Computed values

MACE-MPA-0 (machine-learned potential) run on TiWRuAg (P4mm) (remark: doubtful: it relaxed to a cell whose proportions differ from the given one's by over 8%; without LO-TO splitting) finished: highest optical phonon frequency at Γ = 207 1/cm
DFT (r2SCAN) run on B2 nickel monoaluminide (Pm-3m) (remark: without LO-TO splitting) finished: highest optical phonon frequency at Γ = 310 1/cm
DFT (PBEsol) run on RuMo (R-3m), on the lattice of RuRh (remark: without LO-TO splitting) finished: highest optical phonon frequency at Γ = 206 1/cm
PET-OMAD-S (machine-learned potential) run on Li2PtGa (F-43m) (remark: without LO-TO splitting) finished: highest optical phonon frequency at Γ = 427 1/cm
BLYP run on yttrium monoarsenide (Fm-3m), in the YSb lattice (remark: without LO-TO splitting) finished: highest optical phonon frequency at Γ = 75 1/cm
DFT (PBEsol) run on red copper oxide (Pn-3m), under an applied pressure of 15 GPa (remark: without LO-TO splitting) finished: highest optical phonon frequency at Γ = 760 1/cm; vs measured: Cu2O (Pn-3m) at ambient pressure: highest zone-centre phonon = 79 meV (Γ4- (Γ15-) mode)
PET-MAD-S 1.6 (machine-learned potential) run on K2MgI4 (I4/mmm) (remark: without LO-TO splitting) finished: highest optical phonon frequency at Γ = 185 1/cm
SevenNet-l3i5 (machine-learned potential) run on Cu2RhPt (I4/mmm) (remark: doubtful: it relaxed to a cell whose proportions differ from the given one's by over 8%; without LO-TO splitting) finished: highest optical phonon frequency at Γ = 197 1/cm
DFT (PBEsol) run on Cr3Si-type trimolybdenum silicide (remark: without LO-TO splitting) finished: highest optical phonon frequency at Γ = 339 1/cm
DFT (PBEsol) run on WMoGe (R3m) (remark: without LO-TO splitting) finished: highest optical phonon frequency at Γ = 243 1/cm
DFT (PBEsol) run on rock-salt columbium carbide (remark: without LO-TO splitting) finished: highest optical phonon frequency at Γ = 542 1/cm; vs measured: zone-centre TO phonon = 17 THz (zone-centre optical mode, TO and LO not distinguished)
PET-OMat-S (machine-learned potential) run on half-Heusler LuNiSb (remark: without LO-TO splitting) finished: highest optical phonon frequency at Γ = 187 1/cm
DFT (PBEsol) run on hexagonal close-packed zinc metal (remark: without LO-TO splitting) finished: highest optical phonon frequency at Γ = 160 1/cm; vs measured: highest zone-centre phonon = 4.57 THz (hcp, 80 K, Γ3+ mode)
GFN1-xTB (tight binding) run on B3N2P (I-4m2) (remark: without LO-TO splitting) finished: highest optical phonon frequency at Γ = 989 1/cm
DFT (r2SCAN) run on cobalt monoboride (Pm-3m) (remark: without LO-TO splitting) finished: highest optical phonon frequency at Γ = 362 1/cm
PET-OMAD-S (machine-learned potential) run on marcasite FeS2 (Pnnm) (remark: without LO-TO splitting) finished: highest optical phonon frequency at Γ = 459 1/cm; vs measured: highest zone-centre phonon = 455 cm⁻¹ (Raman scattering)
PET-OMAD-S (machine-learned potential) run on Sc2BSi2 (I4/mmm) (remark: without LO-TO splitting) finished: highest optical phonon frequency at Γ = 883 1/cm
DFT (r2SCAN) run on Sc2Al (P6_3/mmc) (remark: without LO-TO splitting) finished: highest optical phonon frequency at Γ = 309 1/cm
DFT (PBEsol) run on NiAs-type nickel monotelluride (P6_3/mmc) (remark: without LO-TO splitting) finished: highest optical phonon frequency at Γ = 214 1/cm
DFT (PBEsol) run on α-elemental tin (Fd-3m) (remark: without LO-TO splitting) finished: highest optical phonon frequency at Γ = 182 1/cm; vs measured: Sn (diamond cubic (alpha-Sn), Fd-3m): highest zone-centre phonon = 198 cm⁻¹ (film, 300 K, Raman spectroscopy)
DFT (r2SCAN) run on Ru2RhAg (P3m1) (remark: without LO-TO splitting) finished: highest optical phonon frequency at Γ = 260 1/cm
DFT (PBEsol) run on rutile-type palladium difluoride (remark: without LO-TO splitting) finished: highest optical phonon frequency at Γ = 389 1/cm
DFT (PBEsol) run on ordered Ta0.25Nb0.75 (P4/mmm) (remark: without LO-TO splitting) finished: highest optical phonon frequency at Γ = 216 1/cm
DFT (PBEsol) run on B1 lead monosulfide, under an applied pressure of 1 GPa (remark: without LO-TO splitting) finished: highest optical phonon frequency at Γ = 77 1/cm; vs measured: PbS (Fm-3m) at ambient pressure: highest zone-centre phonon = 65.04 cm⁻¹ (300 K, zone-centre TO phonon)